First-principles data

Formula	Space group	System	Theory	Result	expt.
CuInSSe	R3m, no. 160	-	HSE	calculated minimum direct band gap 0.324 eV	CuInSSe (alloy, I-42d): band gap 1.2 eV
Cd4ZnTe5	Imm2	(100) surface, 4.6 Å film	GGA-PBE	avg. NN distance r_NN 2.709 angstrom; film thickness measured between the outermost atomic centers 2.933 angstrom; shortest interatomic distance d_min 2.588 angstrom	-